Calculated properties

Within GGA-PBEsol, the monoclinic intermetallic Rb₃Hg₄Bi₂ (1 0 0) surface (C2/m, No. 12) is found to have an E_vac − E_F of 3.05 eV.
Within r²SCAN+rVV10, the sulvanite copper niobium sulfide (1 0 0) surface (P-43m, No. 215) is found to have a VBM depth below vacuum of 4.84 eV.
Th2N2Te (I4/mmm) was studied in r²SCAN, where its calculated energy band gap equals 2.04 eV.
Within r²SCAN, tetragonal GaAg₂BS₄ (I-4, No. 82) is found to have a density of 4.69 g/cm^3, an energy above the convex hull of competing phases of 20 meV atom⁻¹ and a cohesive energy (E_coh) of 3.81 eV/atom.
Within r²SCAN, Ho4AsS3 (Pm-3m) is found to have an E_form of -2.17 eV/atom.
monoclinic ZrSi₂O₆ (C2/c, No. 15) was studied in HSE, where its calculated E_g^dir equals 6.88 eV and its calculated E_gap with SO coupling equals 6.79 eV.
Within r²SCAN, orthorhombic zirconium tin oxide (ZrSnO₄) (Cmmm, No. 65) is found to have an E_form of -2.76 eV/atom.
rhombohedral lithium lanthanum phosphide (Li₄LaP₂) (R-3m, No. 166) was studied in r²SCAN, where its K_0 equals 54 GPa.
FeB-type titanium monosilicide (treated as non-magnetic) was studied in r²SCAN, where its E_form equals -0.80 eV/atom. Measurements on TiSi (orthorhombic, Pnma) find a formation enthalpy of -39.2 kcal/mol, or -0.85 eV/atom.
rhombohedral cadmium indium sulfide (Cd₃In₂S₆) (R3, No. 146) was studied in r²SCAN+rVV10, where its E_form equals -0.75 eV/atom.
B4COCl6 (R3m) was studied in rev-vdW-DF2, where its volume per atom equals 21.3 Å³ per atom. Experimentally, it has a volume of 22.69 Å³/atom (292 K, diffraction).
The (01-15) surface of Fe2Ir3 (R-3m) was studied in r²SCAN, where its surface energy γ equals 2.26 J/m².
Within r²SCAN, hexagonal aluminum diboride (P6/mmm, No. 191) is found to have an E_form of -0.04 eV/atom. Measurements on AlB2 (P6/mmm) find a formation enthalpy of -16 kcal/mol (298 K).
Within HSE06, with r²SCAN's spin-orbit correction, orthorhombic Rb₂SiAs₂ (Ibam, No. 72) is found to have a calculated absorber band gap in the cell of 1.70 eV.
tetragonal SnZn₂SiAs₄ (I-4, No. 82) was studied in r²SCAN+rVV10, where its E_form equals -0.25 eV/atom.
Within r²SCAN, Pd2HfGa (Fm-3m) is found to have a magnetic moment per atom of 0.00 μB/atom.
Within r²SCAN+U, triclinic iron titanium oxide (Fe₄Ti₂O₉) (P1, No. 1) is found to have an E_form of -2.29 eV/atom.
monoclinic Y₃ONS₂ (C2/m, No. 12) was studied in diffusion Monte Carlo on cohesion (with LDA's fixed nodes), where its atomisation energy per atom calculated with diffusion QMC equals 6.50 eV/atom.
Within diffusion Monte Carlo on cohesion (with LDA's fixed nodes), orthorhombic strontium calcium silicide (SrCaSi) (Pnma, No. 62) is found to have an atomisation energy per atom calculated with diffusion QMC of 3.22 eV/atom.
orthorhombic C₄H₆O₃N₂ (P2₁2₁2₁, No. 19) was studied in r²SCAN+D4, where its low-frequency dielectric constant equals 3.7.
tetragonal silver cadmium gallium selenide (AgCd₂GaSe₄) (I-42m, No. 121) was studied in r²SCAN+rVV10, where its E_form equals -0.62 eV/atom.
Within r²SCAN+U, monoclinic aluminum vanadium oxide (Al₂V₂O₇) (C2/c, No. 15) is found to have a density of 3.54 g/cm^3 and an energy above the convex hull of competing phases of 80 meV atom⁻¹.
A (0001)-oriented surface of hexagonal manganese germanide (Mn₅Ge₃) (P6₃/mcm, No. 193) was studied in r²SCAN, where its E_vac − E_F equals 3.99 eV.
TiMoRe2 (Fm-3m) was studied in r²SCAN, where its volume per atom equals 15.1 Å³ per atom.